Simulation summary

The neutral In vacancy in Hf₃InN₄ in No. 221 (32-atom supercell, elemental reference states) was studied in PET-MAD-S 1.6 (machine-learned potential), where its formation energy E_f equals -3.0 eV.
A neutral native O interstitial in Zn₃InAlO₆ in No. 160 (33-atom supercell, elemental reference states) was studied in GGA-PBEsol, where its formation energy E_f equals 1.7 eV.
The neutral S vacancy (next to 3 Be and 1 Zn) in BeZn₃S₃Se in No. 160 (supercell size: 32 atoms) was studied in PBEsol+D3(BJ), where its calculated largest E_g near the Fermi energy equals 1.332 eV and its calculated energy gap between occupied and unoccupied states equals 1.332 eV.
Within RPBE, the (001) surface of PdSe2 in Pa-3 (6.1 Å film) is found to have a work function φ of 4.8 eV. Experimentally, PdSe2 (puckered pentagonal layered, Pbca) has a work function of 4.88 eV (film, 20 layers, Kelvin probe force microscopy).
Within GGA-PBEsol, a (100)-oriented Li₂CaSiO₄ surface in No. 121 (10.0 Å thin film) is found to have a surface energy of 1.0 J m-2.
a (11-20)-oriented Al₂NP surface in No. 156 (5.2 Å thin film) was studied in rSCAN, where its ionization potential (IP) equals 5.6 eV.
The (001) surface of LiAlO2 in P41212 (7.8 Å film) was studied in GGA-PBE, where its ionization potential (IP) equals 6.3 eV.
The neutral O vacancy (site 1 of 2) in hexagonal WO₃ in No. 191 (supercell size: 24 atoms) was studied in GGA-PBE (remark: doubtful: the moment doesn't fit the electron count, so bands are partly filled on this k-mesh), where its total spin moment per cell equals 0.673 μB and its highest spin magnetic moment among all atomic sites equals 0.176 μB.
Within GGA-PBE, Pb₄S₂SeTe in No. 10 is found to have a lattice constant a of 7.594 angstrom, a unit-cell parameter b of 4.385 angstrom and a c of 7.598 angstrom.
Within GGA-PBE, Ta on the Ti site in C54 TiSi₂ (1/12 substitution) is found to have a lattice constant a of 4.812 angstrom, a unit-cell parameter b of 8.271 angstrom, a c of 8.569 angstrom, an average of the 10 shortest interatomic distances from the doping site of 2.709 angstrom and a per-atom volume change ΔV/V_0 of 0.282 %.
A neutral Cl-on-Br antisite in K₂BrCl in No. 123 (supercell size: 32 atoms) was studied in r²SCAN, where its average outward relaxation of the first-neighbor shell around the defect equals -0.048 angstrom and its largest displacement magnitude among host-lattice atoms equals 0.049 angstrom.
Within PBE0, Ti₂GeO₆ in No. 5 (remark: doubtful: it includes the strain energy of another functional's geometry) is found to have a TiO₂–GeO₂ mixing energy (P3221 endmembers as reference) of 3.291 meV atom⁻¹.
Within GGA-PBEsol, MnSn₂ in No. 140 is found to have a lattice constant a of 6.495 angstrom, a c of 5.317 angstrom, a ρ_calc of 8.658 g cm⁻³, a mean nearest-neighbour (NN) spacing of 2.731 angstrom and a shortest nearest-neighbor distance of 2.659 angstrom. When it is measured, a = 6.66 Å (tI12).
Ru₂CoNi₃Al₆ in No. 65 was studied in GGA-PBE, where its heat of formation equals -0.7 eV/atom.
Within GGA-PBE, a neutral Si-on-Ge antisite in Ge₂SiN₄ in No. 122 (28-atom supercell, elemental reference states) is found to have a formation energy E_f of -2.2 eV.
Cd₃Se₂S in No. 9 was studied in r²SCAN, where its heat of formation equals -0.8 eV/atom.